Calculated properties

Calculations on LiAgF2 in R-3m with r²SCAN (remark: without LO-TO splitting) yield an ω_max(Γ) of 489 cm^-1.

With GGA-PBE, we obtain for PbZrO3 in #38 (ε_biax = +1% in the (001) plane) a distance from Pb to its farthest first-shell neighbor of 2.692 Å and an out-of-plane strain normal to (001) of -0.907 %.

Calculations on YInN2 in #123 (ε_biax = -1% in the (001) plane) with PET-OMat-S (machine-learned potential) yield a cell volume per atom of 13.9 A^3/atom.

Calculations on CdGeBr6 in #146 (at the lattice parameters of CdSnBr6) with PBE+D3(BJ) yield a calculated lowest direct band-gap energy E_dir of 1.433 eV.

Calculations on Sr2ZrTiO6 in #87 (ε = -2.25% along [110], all other strain components zero) with GGA-PBEsol (remark: doubtful) yield an electron effective mass m* of 0.79 mₑ.

Calculations on HfNbNO3 in #4 (ε_biax = -1% in the (001) plane) with GGA-PBEsol yield a hole conductivity effective mass (directional harmonic mean) of 1.572 mₑ, an E_strained − E_unstrained of 3.435 meV atom⁻¹ and an average in-plane stress (tensile positive) of -4.766 GPa.

Calculations on Ga2Al2SbPAs2 in #40 with PBE0@PBE yield a calculated E_gap of 2.05 eV.

Calculations on AgCuAs2S2 in #31 with PET-OMAD-S (machine-learned potential) yield a cell volume per atom of 20.7 A^3/atom.

Calculations on HfRuSi in #216 with GGA-PBE yield a DOS near E_F (about ±0.2 eV) of 1.269 states/eV per atom and a mean Fermi speed of 3.073 10⁵ m/s.

With GGA-PBE, we obtain for beta-Ti a cell volume per atom of 17.2 A^3/atom. Measurements on Ti (Im-3m) find a volume of 17.68 Å³/atom (298 K, diffraction).

With GGA-PBEsol, we obtain for TlGaSeTe in Fmmm (remark: doubtful: the gap is so narrow that the bands may be inverted) an electron effective mass m* of 0.48 mₑ.

Calculations on CuInAl in #216 with GGA-PBEsol yield a DOS near E_F (about ±0.2 eV) of 0.300 states/eV per atom and a mean Fermi speed of 11.93 10⁵ m/s.

Calculations on H4ScNF4 in #140 (P = 2 GPa) with PBE+D3(BJ) yield a cell volume per atom of 9.8 A^3/atom. Measurements on H4ScNF4 (Pnma) at ambient pressure find a volume of 10.73 Å³/atom (93 K, diffraction).

Calculations on K2NiGaF7 in Imma with r²SCAN yield a largest atomic spin magnetic moment of 1.770 μ_B.

Calculations on a sheet of PtPdS4 with GGA-PBEsol yield an electron affinity of 5.14 eV.

Calculations on TiMo6Al in #200 (ε = +3% along [111], all other strain components zero) with GGA-PBE yield a DOS near E_F (about ±0.2 eV) of 0.746 states/eV per atom, an E_strained − E_unstrained of 12.43 meV atom⁻¹ and a uniaxial stress σ (positive in tension) of 8.665 GPa.

Calculations on K2Tl3FeO4 in Ibam with r²SCAN yield a largest atomic spin magnetic moment of 3.880 μ_B.

With GFN1-xTB (tight binding), we obtain for W4S7Te in #8 (uniaxial strain ∥ [100]: -1.6%) a hole conductivity effective mass (directional harmonic mean) of 0.704 mₑ, an E_strained − E_unstrained of 2.710 meV atom⁻¹ and a uniaxial stress σ (positive in tension) of -3.162 GPa.

With PET-OMat-S (machine-learned potential), we obtain for Zn4S3Se in P3m1 (-1% uniaxial strain along [11-20]) a cell volume per atom of 20.9 A^3/atom.

Calculations on AgIn in #12 with r²SCAN yield a cell volume per atom of 21.0 A^3/atom.

With PET-OMAD-S (machine-learned potential), we obtain for InAlO3 in #8 (ε_biax = -0.8% in the (010) plane) a cell volume per atom of 11.0 A^3/atom.

With GGA-PBE, we obtain for TaPbSe2 in #187 (P = 3 GPa) a DOS near E_F (about ±0.2 eV) of 0.418 states/eV per atom and a mean Fermi speed of 4.936 10⁵ m/s.

With GGA-PBE, we obtain for HfVSi4 in #38 a ΔE_f of -0.40 eV/atom.

Calculations on Fe2CoNi in P4/mmm with MACE-MPA-0 (machine-learned potential) yield a cell volume per atom of 11.5 A^3/atom.

With GGA-PBE, we obtain for B2 TiRu in #221 (ε_biax = -2.4% in the (001) plane) (remark: without LO-TO splitting) an ω_max(Γ) of 237 cm^-1.

With r²SCAN, we obtain for Zn4SSeTe2 in #111 (remark: without LO-TO splitting) an ω_max(Γ) of 267 cm^-1.

Calculations on Sn3Pb3C4Ge2 in #156 with DFT-LDA (remark: doubtful: it includes the strain energy of another functional's geometry) yield a ΔE_f of 0.98 eV/atom.

With GGA-PBE, we obtain for L21 Ni2MnIn ((001)-plane biaxial strain: -2.4%, cell clamped out of plane) a DOS near E_F (about ±0.2 eV) of 0.669 states/eV per atom, a mean Fermi speed of 4.557 10⁵ m/s, an electron spin polarization in an energy window around E_F of -33.89 %, a largest atomic spin magnetic moment of 3.382 μ_B, an E_strained − E_unstrained of 15.62 meV atom⁻¹ and an average in-plane stress (tensile positive) of -7.747 GPa. Experimentally, unstrained Ni2MnIn (Fm-3m) has an ordered moment of 3.7 μB (for Mn, 15 K, XMCD).

With GGA-PBEsol, we obtain for willemite-II Si3N4 a calculated E_gap of 3.94 eV. In experiments on Si3N4 (amorphous), the band gap is 5.0 eV (stoichiometric).

Calculations on B1 AlN with GGA-PBEsol yield an E − E_WZ of 103.6 meV atom⁻¹.

Calculations on Pt4GeSi in #12 (P = 6 GPa) with GGA-PBEsol yield a cell parameter a of 7.187 Å, a b lattice parameter of 3.904 Å, a cell parameter along the c axis of 7.208 Å, a D_calc of 15.79 g/cm3, a nearest-neighbor distance averaged over all atoms of 2.437 Å and a shortest bond length from Si to its first coordination sphere of 2.424 Å.

With DFT-LDA, we obtain for TiSi7C8 in #156 (ε_biax = -4.5% in the (0001) plane) a cell volume per atom of 9.7 A^3/atom.